## B19 TiPt (Pmma), +3% [010] uniaxial strain
GGA-PBEsol results
volume: 15.3 Å³/atom
measured: unstrained TiPt (Pm-3m): volume = 16.26 Å³/atom (diffraction)

## antiperovskite Yb₃AlC
BEEF-vdW results
volume: 25.2 Å³/atom

## ThCr2Si2-type BaPd2As2 (I4/mmm), at 3 GPa
PET-OMat-S (machine-learned potential) results
volume: 20.8 Å³/atom

## Co1 V3 (Pm3̄n), ε_biax = +1% in the (110) plane
r²SCAN results
volume: 12.4 Å³/atom

## C₁₀H₁₀Cl₂CdN₆O₂ (P1̄)
rVV10 results
volume: 10.7 Å³/atom

## Ga1 N3 Sc2 (Cmcm), ε_biax = -3% in the (100) plane
GGA-PBEsol results
volume: 12.1 Å³/atom

## Cu7 Ti5 (P3̄m1)
SevenNet-l3i5 (machine-learned potential) results
volume: 14.0 Å³/atom

## Mo1 Ta6 (I4/mmm), pressurized to 3 GPa
PET-OMAD-S (machine-learned potential) results
volume: 17.0 Å³/atom